We ran r²SCAN on K2Ba2BiSb (P-4m2) (1 + 1 superlattice) and found that its mean electronic relative permittivity is 5.787 and its long-wavelength refractive index (mean over directions) is 2.406.
When Sr2HfS4 (I4/mmm, no. 139) is calculated with LDA (remark: doubtful: the gap is so narrow that the bands may be inverted), the hole mass (harmonic mean over directions) is 0.732 m_e.
We ran LDA on Sr2Zn3 (Immm, no. 71) and found that its volume is 23.6 Å³/atom.
When CrSnO2 (P63/mmc, no. 194) (+1.5% (11-20) biaxial strain) is calculated with r²SCAN, the strain normal to the (11-20) plane is -1.085 %.
We ran r²SCAN on cubic CdO2 (-2.4% (110) biaxial strain) and found that its static permittivity is 9.1.
When Al3PAs2 (Imm2, no. 44) (+3% (001) biaxial strain) is calculated with GGA-PBEsol (remark: without LO-TO splitting), the top optical phonon is 402 cm-1.
When LaSF (R-3m, no. 166) is calculated with AM05, the volume is 23.0 Å³/atom. Experimentally, LaSF (P4/nmm) has a volume of 19.09 Å³/atom (diffraction).
When Cs2Pd3Se4 (Fmmm, no. 69) is calculated with MACE-MPA-0 (machine-learned potential), the volume is 30.2 Å³/atom.
When Ca2SeTe (R3m, no. 160) is calculated with GGA-PBEsol, the lowest optical phonon at the zone centre (negative if imaginary) is 26.68 cm⁻¹, the mean lattice thermal conductivity at 300 K is 1.771 W/(m K), the lattice thermal conductivity across the c axis at 300 K is 2.051 W/(m K), the lattice thermal conductivity along the c axis at 300 K is 1.210 W/(m K) and the mean lattice thermal conductivity at 300 K with a single isotope of each element is 1.788 W/(m K).
When Mg3Te2S (Cm, no. 8) is calculated with HSE06+D3(BJ), the hole mass (harmonic mean over directions) is 0.465 m_e, the shear modulus (Hill average) is 10.62 GPa, the Young's modulus (Hill average) is 28.30 GPa, the highest zone-centre vibration of the computed cell is 354.2 cm⁻¹ and the Poisson's ratio (Hill average) is 0.333.
When Hf3NbSn2 (Amm2, no. 38) is calculated with TM, the energy of formation is -0.38 eV/atom.
When Ba4Mg2CuAuSn4 (Imm2, no. 44) is calculated with HSE06, the volume is 33.5 Å³/atom.
When antifluorite Mg2C is calculated with BLYP (remark: without LO-TO splitting), the top optical phonon is 373 cm-1.
We ran PBEsol+SOC on Fe2IrZn (P4/mmm, no. 123) and found that its net moment is 1.48 μB/atom.
We ran GGA-PBEsol on Ti2GaN (R-3m, no. 166) (applied [1-100]–[0001] shear of +1.5%) (remark: without LO-TO splitting) and found that its top optical phonon is 617 cm-1.
When Zr3SSeTe4 (P3m1) is calculated with LDA, the density of states within about 0.2 eV of the Fermi level is 0.308 states/eV per atom.
When CdTaN2 (I41/amd, no. 141) is calculated with optB86b-vdW, the density of states within about 0.2 eV of the Fermi level is 0.496 states/eV per atom.
When InB3N2As2 (P3m1, no. 156) is calculated with GGA-PBEsol, the lowest optical phonon at the zone centre (negative if imaginary) is -93.77 cm⁻¹.
When BeGa2Te3Se (P1, no. 1) is calculated with OFR2, the hole mass (harmonic mean over directions) is 0.270 m_e.
We ran r²SCAN on KNa2SbO4 (I-42m) and found that its energy of formation is -1.79 eV/atom.
When KPbSeI (R3m, no. 160) is calculated with r²SCAN, the lowest optical phonon at the zone centre (negative if imaginary) is 48.80 cm⁻¹, the mean lattice thermal conductivity at 300 K is 1.139 W/(m K), the lattice thermal conductivity across the c axis at 300 K is 1.296 W/(m K), the lattice thermal conductivity along the c axis at 300 K is 0.825 W/(m K) and the mean lattice thermal conductivity at 300 K with a single isotope of each element is 1.141 W/(m K).
When Ir2CuZn (P4mm, no. 99) is calculated with PET-MAD-S 1.6 (machine-learned potential), the shear modulus (Hill average) is 95.05 GPa, the Young's modulus (Hill average) is 244.5 GPa, the elastic constant C11 is 378.6 GPa, the elastic constant C12 is 94.49 GPa, the elastic constant C13 is 155.3 GPa and the elastic constant C33 is 201.9 GPa.
When NbCd2 (P6/mmm, no. 191) is calculated with GGA-PBEsol, the elastic constant C13 is 92.43 GPa, the elastic constant C33 is 155.9 GPa, the elastic constant C44 is 58.04 GPa, the Drude plasma energy (mean over directions) is 3.451 eV, the Drude plasma energy (in the basal plane) is 2.731 eV and the Drude plasma energy (along c) is 4.562 eV.
We ran WC on Cu3AsS4 (P-43m) (+3% biaxial strain in the (111) plane) and found that its density of states within about 0.2 eV of the Fermi level is 0.414 states/eV per atom.